First-principles data

crystal; symmetry; case; lab value; method; remark; result
rock-salt AgCl; Fm-3m; -; shear modulus = 8.1 GPa (rocksalt), Young's modulus = 20 GPa, Poisson's ratio = 0.41 (cerargyrite), C11 = 60 GPa (single crystal, 298 K), C12 = 36.2 GPa (NaCl type, single crystal, 298 K); PBE; -; "isotropic shear modulus 6.88 GPa; isotropic Young's modulus 19.6 GPa; isotropic Poisson's ratio 0.422; elastic constant C11 52.4 GPa; elastic constant C12 36.7 GPa; elastic constant C13 36.7 GPa"
SrBi2O6; P-31m; -; volume = 15.77 Å³/atom (diffraction); PBEsol; -; volume 16 Å³ per atom
monoclinic MgWO4; -; -; -; B3LYP; -; highest phonon at Γ with LO-TO splitting 921 cm⁻¹
orthorhombic FeSe2; -; -; -; PBEsol; -; spin moment of Fe 0.00 μB
half-Heusler MnPtSn; F-43m; -; ordered moment = 3.52 μB (cubic half-Heusler, for Mn, 2 K, powder neutron diffraction); r2SCAN+D3; D3 may have made this false; spin moment of Mn 4.05 μB
cubic CsPbCl3; Pm-3m; -; volume = 35.22 Å³/atom (diffraction); BEEF-vdW; -; volume 39 Å³ per atom
rock-salt TmAs; Fm-3m; -; a = 5.711 Å (NaCl type); vdW-DF-cx; -; lattice constant a 5.671 Å
TiNiSb; F-43m; -; -; PBE; -; spin moment of Ti 0.00 μB
body-centered cubic Ba; -; -; shear modulus = 4.91 GPa, Young's modulus = 12.4 GPa (bcc), Poisson's ratio = 0.276 (bcc (A2)), C11 = 12.6 GPa (single crystal), C12 = 8 GPa (single crystal); revPBE+D3; -; "isotropic shear modulus 6.08 GPa; isotropic Young's modulus 14.7 GPa; isotropic Poisson's ratio 0.211; elastic constant C11 11.9 GPa; elastic constant C12 6.8 GPa; elastic constant C13 6.8 GPa"
alpha-MnMoO4; C2/m; -; -; HSEsol; -; computed least direct gap 3.54 eV
beta-FeSO4; -; -; FeSO4 (phase not stated): formation enthalpy = -928.4 kJ/mol (298 K); HSE06; -; formation energy -1.6 eV per atom
KGaSnSe4; I222; -; -; r2SCANh; -; volume 32 Å³ per atom
CsSbS2; P21/c; -; volume = 32.64 Å³/atom (diffraction); RPBE; -; volume 47 Å³ per atom
half-Heusler LuPtBi; F-43m; -; a = 6.578 Å (single crystal, X-ray diffraction); optB86b-vdW; -; lattice constant a 6.625 Å
LaV2Al20; Fd-3m; -; -; PBE; -; net magnetic moment 0.0 μB per atom
Heusler Ni2VSn; Fm-3m; -; -; r2SCAN; in its own antiferromagnetic order; net magnetic moment 0.0 μB per atom
trirutile CoSb2O6; -; -; ordered moment = 3.3 μB (for Co, give or take 0.2, extrapolated to 0 K, by neutron diffraction); revPBE; -; spin moment of Co 2.52 μB
pyrope (Mg3Al2Si3O12); -; at the r2SCAN geometry; band gap = 8.7 eV (pyrope, 300 K, normal-incidence specular reflectance); DD-r2SCANH; -; computed band gap 9.2 eV
monoclinic ZnWO4; -; -; -; PBE0; -; "isotropic shear modulus 49.0 GPa; isotropic Young's modulus 133 GPa; isotropic Poisson's ratio 0.352; elastic constant C11 237 GPa; elastic constant C12 96.9 GPa; elastic constant C13 122 GPa"
YAG (Y3Al5O12); Ia-3d; -; shear modulus = 113 GPa, Young's modulus = 290 GPa (garnet, ceramic, slight Al excess, contains alumina inclusions), Poisson's ratio = 0.25 (garnet, single crystal, average from measured elastic constants, Brillouin scattering), C11 = 333.5 GPa (garnet), C12 = 111 GPa (single crystal); LDA; -; "isotropic shear modulus 112 GPa; isotropic Young's modulus 282 GPa; isotropic Poisson's ratio 0.258; elastic constant C11 344 GPa; elastic constant C12 120 GPa; elastic constant C13 120 GPa"
BiCdO2Cl; P21/m; -; volume = 18.65 Å³/atom (293 K, diffraction); vdW-DF2; -; volume 21 Å³ per atom
tetragonal TlSe; I4/mcm; -; a = 8.036, c = 7.014 Å (TlSe type (tI16)); PBE; -; lattice constant c 7.151 Å
LaPt; Cmcm; -; a = 3.974, b = 11.037, c = 4.558 Å (on the paper's own axes); optB86b-vdW; -; "lattice constant a 3.949 Å; lattice constant b 11.087 Å; lattice constant c 4.545 Å"
cubic Ag2MoO4; -; -; volume = 14.45 Å³/atom (298 K, diffraction); BEEF-vdW; -; volume 15 Å³ per atom